1. rhombohedral copper indium sulfide (space group R3m): r2SCAN+D4 average volume per atom 21.0 Å³/atom; vs experiment: CuInS2 (I-42d): volume 21.20 Å³/atom (diffraction)
2. trigonal Sc<sub>3</sub>RuGa<sub>2</sub>Al<sub>3</sub> (space group P31m): optB88-vdW DOS near E<sub>F</sub> (about ±0.4 eV) 0.558 states/eV per atom
3. orthorhombic TiW (space group Cmme), (110) facet, 7.7 Å film: DFT (PBEsol) work function Φ 3.94 eV
4. CaPbSn2TeS3 (space group C2/m): DFT (PBEsol) calculated E<sub>g</sub> 0.00 eV
5. tetragonal Li<sub>2</sub>RaSiS<sub>4</sub> (space group I-42m), V<sub>Ra</sub><sup>0</sup> defect, 32-atom cell: mTASK net magnetic moment of the simulation cell (spin only) 1.999 μ_B, largest local magnetic moment (spin contribution) 0.142 μ_B
6. BaZnCO3F2 (space group P63/m), B substituting for C, 16.7% B: DFT (PBEsol) net magnetic moment of the simulation cell (spin only) 1 μ_B, largest local magnetic moment (spin contribution) 0.163 μ_B
7. Ir2MgAl (space group P4/mmm): MACE-MPA-0 (machine-learned potential) arithmetic mean of the Voigt and Reuss shear moduli 109.0 GPa, E<sub>Hill</sub> 277.5 GPa, second-order elastic constant C<sub>11</sub> 354.4 GPa, second-order elastic constant C<sub>12</sub> 118.9 GPa, second-order elastic constant C<sub>13</sub> 136.4 GPa, second-order elastic constant C<sub>33</sub> 337.5 GPa
8. tetragonal CaCu<sub>2</sub>Bi<sub>2</sub>O<sub>4</sub>Se<sub>2</sub> (space group I4/mmm), Bi<sub>Cu</sub><sup>0</sup> defect, 33-atom cell: r2SCAN+D3(BJ) mean outward NN displacement Δr around the defect 0.193 Å, max. displacement of host atoms 0.340 Å
9. RuCuAl (space group F-43m), Rh substituting for Ru, 1 in 8: DFT (PBEsol) a 5.610 Å, ⟨d⟩ from the doped site to its 4 NNs 2.450 Å, lattice volume change on a per-atom basis 0.109 %
10. trigonal UBi<sub>2</sub>O<sub>6</sub> (space group P-3m1), Pb<sub>Bi</sub> defect, 1 in 8: r2SCAN meta-GGA net magnetic moment of the simulation cell (spin only) 0.997 μ_B, largest local magnetic moment (spin contribution) 0.251 μ_B
11. cubic AgCuSn (space group F-43m), In<sub>Ag</sub> defect, 1 in 8: PET-OMAD-S (machine-learned potential) ΔE<sub>sub</sub> -0.43 eV
12. tetragonal Pt<sub>7</sub>SnSb<sub>2</sub> (space group I4/mmm): DFT (PBEsol) second-order elastic constant C<sub>33</sub> 253.2 GPa, second-order elastic constant C<sub>44</sub> 65.69 GPa, Poisson's ratio ν<sub>H</sub> in the Hill approximation 0.352, polycrystalline longitudinal elastic wave velocity v<sub>l</sub> 4.161 km s⁻¹, polycrystalline transverse sound velocity 1.986 km s⁻¹, Debye temperature from elastic constants 254.5 K